DFT results

We ran r2SCAN+rVV10 on zinc-blende InAs in F-43m and found that its mean atomic volume is 28.1 Å³/atom. Experiment gives it a volume of 27.79 Å³/atom (diffraction).

We ran r2SCAN+U on Sr7MgW16O48 in C2/m and found that its mean atomic volume is 13.8 Å³/atom.

When AuHf7O16 in P1 is calculated with r2SCAN, the rigidity modulus is 107 GPa and the tensile modulus is 275 GPa.

We ran r2SCAN on a N self-interstitial in ScTaN2 in P6_3/mmc and found that its binding energy E_b of one inserted N atom is -3.81 eV, its relaxation volume of one N interstitial is 11.9 Å³ and its net cell magnetic moment change ΔM for one added N atom is 0.00 μ_B.

We ran r2SCAN on Lu7Nb8VC16 in P-1 and found that its rigidity modulus is 175 GPa and its tensile modulus is 416 GPa.

When Ba4Nb2O9 in P6_3/m is calculated with r2SCAN (remark: with most of the surface rearranged), the elongation of the equilibrium crystal habit is 1, the flatness of the equilibrium crystal habit is 1.38, the Wulff area ratio A_{hkl}/A_total for the dominant form is 62 %, the weighted surface energy of the Wulff shape is 0.744 J/m^2, the energy of formation for a particle 5 nanometres in size is -3.039 eV atom⁻¹ and the equilibrium morphology sphericity is 0.93.

We ran r2SCAN+rVV10 on Ta5Te2 in I4/mmm (ISPIN = 1) and found that its mean atomic volume is 21.2 Å³/atom.

We ran HSEsol on Sr8Ca15VSb16 in Cm and found that its magnetic moment per atom is 0.07 Bohr magnetons per atom.

We ran G0W0 from r2SCAN (with r2SCAN's spin-orbit coupling added) on SrZnSe2 in P-4m2 and found that its theoretical direct bandgap E_g,dir (G0W0 with SOC) is 2.80 eV and its theoretical G0W0+SOC direct–fundamental gap difference is 0.30 eV.

When Co at an interstitial site in HfTa2C2 in Immm is calculated with PBEsol, the binding energy E_b of one inserted Co atom is -2.22 eV, the relaxation volume of one Co interstitial is 9.8 Å³ and the net cell magnetic moment change ΔM for one added Co atom is 0.00 μ_B.

When the (105) surface of AgZn2InS4 in I-4 is calculated with r2SCAN, the specific surface energy is 0.60 J/m^2.

We ran G0W0 from r2SCAN on CdSiP2 in I-42d and found that its theoretical E_g (G0W0) is 2.10 eV. In experiments on CdSiP2 (I-42d), the band gap is 2.2 eV.

When ordered Mg0.75Hg0.25Se in P-43m is calculated with r2SCAN+rVV10, the hydrogenic donor binding energy is 30.6 meV, the effective donor Bohr radius a_D is 25.8 Å and the effective static dielectric constant seen by a point charge is 9.2.

We ran the Bethe-Salpeter equation (on r2SCAN's bands) on Sc2TiO5 in Cmc2_1 and found that its BSE binding energy of the lowest singlet exciton is 0.963 eV, its splitting between the lowest singlet and the lowest bright exciton is 3 meV, its energy difference ΔE between the first non-dark singlet state and the lowest singlet state is 3 meV, its total oscillator strength of the lowest bright exciton is 0.26 per nm³, its f_osc (first bright exciton, optimal polarization) is 0.8 per nm³ and its ΔE_ST is 204.3 meV.

We ran r2SCAN on Zr at infinite dilution in Ti8C2N3 in C2/m and found that its enthalpy of dissolution per Zr atom is 0.02 eV, its solution energy of Zr referenced to its chemical potential at saturation is 0.31 eV and its volume change per Zr solute atom is 4.3 Å³.

We ran r2SCAN on ThIrP in I4_1md and found that its B_0 is 175 GPa.

When the Fe3NiSi(111) surface in P2_13 is calculated with r2SCAN, the O adsorption energy (r2SCAN) is -1.754 eV.

We ran r2SCAN on AgMg2InS4 in Cm and found that its D_calc is 3.52 g/cm^3, its E_compound − E_competing phases is 37 meV per atom and its E_coh is 3.65 eV atom⁻¹.

When Mg2InSbO6 in R3 is calculated with G0W0 from r2SCAN, the theoretical minimum direct gap minus fundamental gap from G0W0, excluding exciton binding is 0.11 eV.

When CoSc3O7 in Amm2 is calculated with HSE06, the theoretical VBM–CBM gap is 1.07 eV.

When LaCuOSe in P4/nmm is calculated with HSE06, the theoretical VBM–CBM gap is 2.71 eV. In experiments on LaCuOSe (P4/nmm), the band gap is 2.82 eV (tetragonal, direct).

When a neutral Te vacancy in Sn3Te4 in R-3m (Te-rich) is calculated with r2SCAN+rVV10, the E_f is 1.17 eV.

We ran r2SCAN on VAu5 in C2/m and found that its mean atomic volume is 17.2 Å³/atom.

We ran r2SCAN on La5Ir2 in C2/c and found that its mean atomic volume is 30.6 Å³/atom.

We ran HSE06 on BeCdSn2As4 in I-42m and found that its theoretical direct gap E_g^dir is 0.67 eV and its theoretical E_g (with SOC) is 0.55 eV.

We ran r2SCAN on Ba2NiO4 in I4/mmm and found that its elongation of the equilibrium crystal habit is 1, its flatness of the equilibrium crystal habit is 1.88, its Wulff area ratio A_{hkl}/A_total for the dominant form is 50 %, its weighted surface energy of the Wulff shape is 0.52 J/m^2 and its energy of formation for a particle 5 nanometres in size is -2.016 eV atom⁻¹.

When the Fe3Ni20B6(111) surface in Fm-3m is calculated with RPBE, the RPBE ΔE_ads(*H) is -0.49 eV, the RPBE ΔE_ads(*O) is -0.10 eV and the RPBE adsorption energy difference E_ads(H) − E_ads(O) is -0.39 eV.

We ran r2SCAN on Sr3AlO in P4/mmm and found that its mean atomic volume is 27.6 Å³/atom.

We ran r2SCAN on Mn at infinite dilution in ScHf6N8 in Fm-3m and found that its enthalpy of dissolution per Mn atom is -0.05 eV, its solution energy of Mn referenced to its chemical potential at saturation is -0.05 eV and its volume change per Mn solute atom is -4.1 Å³.

We ran PBEsol on HfIrGa in P-62m and found that its B_0 is 191 GPa.

When the LaRhIn5(001) surface in P4/mmm is calculated with RPBE, the non-dissociative N2 adsorption energy with the RPBE functional is -0.20 eV.

We ran HSE06 on ordered Sr0.8Ca0.2O in R-3m and found that its magnetic moment per atom is 0.00 Bohr magnetons per atom.